DFT results

Crystal & Space group & Case & measured & Theory & Remark & Result \\
\hline
tetragonal Al3As2Sb & I-4m2 & -2% isotropic strain within the (001) plane & - & DFT-PBEsol & doubtful & orientationally averaged electronic relative permittivity εr,∞ 10.80; long-wavelength refractive index n∞ averaged over polarisation directions 3.286 \\
gamma-indium(III) sulfide & - & - & In2S3 (I41/amd): electronic permittivity = 6.5; In2S3 (γ, P-3m1): refractive index = 3.06 (300 K, As-doped) & PBE+D3(BJ) & doubtful & orientationally averaged electronic relative permittivity εr,∞ 7.971; long-wavelength refractive index n∞ averaged over polarisation directions 2.823 \\
cubic zinc selenide & - & +2% axial strain in the [111] direction & unstrained ZnSe (zincblende, F-43m): electronic permittivity = 6.1, refractive index = 2.66 (wavelength within 546-633 nm) & DFT-PBEsol & doubtful & orientationally averaged electronic relative permittivity εr,∞ 7.487; long-wavelength refractive index n∞ averaged over polarisation directions 2.736 \\
tetragonal AuGaGeSe4 & I-4 & - & - & DFT-PBE & doubtful & orientationally averaged electronic relative permittivity εr,∞ 11.68 \\
trigonal ZrSiC2 & P3m1 & - & - & DFT-PBEsol & doubtful & orientationally averaged electronic relative permittivity εr,∞ 15.60; long-wavelength refractive index n∞ averaged over polarisation directions 3.949 \\
zinc-blende gallium nitride & F-43m & - & electronic permittivity = 5.35 (zinc blende, single crystal, 300 K), refractive index = 2.312 (cubic, extrapolated to infinite wavelength) & PW91 & - & orientationally averaged electronic relative permittivity εr,∞ 6.154; long-wavelength refractive index n∞ averaged over polarisation directions 2.481; birefringence Δn (ne − no) 0.000 \\
monoclinic ScCu2InO4 & C2/m & - & - & DFT-PBEsol & doubtful & orientationally averaged electronic relative permittivity εr,∞ 5.712; long-wavelength refractive index n∞ averaged over polarisation directions 2.390 \\
trigonal Hf2Si3C5 & P3m1 & +2% isotropic strain within the (11-20) plane & - & DFT-PBEsol & doubtful & orientationally averaged electronic relative permittivity εr,∞ 11.08; long-wavelength refractive index n∞ averaged over polarisation directions 3.329 \\
trigonal Mg2ZnO3 & P-3m1 & -1.6% isotropic strain within the (0001) plane & - & DFT-PBE & - & orientationally averaged electronic relative permittivity εr,∞ 3.686; long-wavelength refractive index n∞ averaged over polarisation directions 1.920; birefringence Δn (ne − no) -0.003 \\
tetragonal hafnium titanate & I-4m2 & at a pressure of 10 GPa & HfTiO4 (orthorhombic, Pbcn): refractive index = 2.08 (film, at 550 nm, as deposited, XPS Hf:Ti 0.48:0.52) & DFT-PBE & - & orientationally averaged electronic relative permittivity εr,∞ 5.363; long-wavelength refractive index n∞ averaged over polarisation directions 2.316; birefringence Δn (ne − no) -0.157 \\
trigonal Al3P2As & P3m1 & - & - & PBE+D3(BJ) & - & orientationally averaged electronic relative permittivity εr,∞ 8.507 \\
monoclinic MgScGaSnN4 & Pm & +2.4% isotropic strain within the (100) plane & - & DFT (r2SCAN) & - & orientationally averaged electronic relative permittivity εr,∞ 5.908 \\
cubic aluminum nitride & F-43m & - & electronic permittivity = 4.2 (zinc blende) & PBE+D3(BJ) & - & orientationally averaged electronic relative permittivity εr,∞ 4.595 \\
HfSiC2 & P63mc & at 5 GPa & - & DFT-PBEsol & doubtful & orientationally averaged electronic relative permittivity εr,∞ 13.04; long-wavelength refractive index n∞ averaged over polarisation directions 3.611 \\
cubic boron arsenide & - & - & refractive index = 3.02 (single crystal, at 778 nm, Brewster angle) & DFT-PBE & - & orientationally averaged electronic relative permittivity εr,∞ 9.861; long-wavelength refractive index n∞ averaged over polarisation directions 3.140; birefringence Δn (ne − no) 0.000 \\
hexagonal gallium phosphide & - & - & GaP (zincblende, F-43m): electronic permittivity = 9 (298 K) & DFT-PBE & doubtful & orientationally averaged electronic relative permittivity εr,∞ 10.44 \\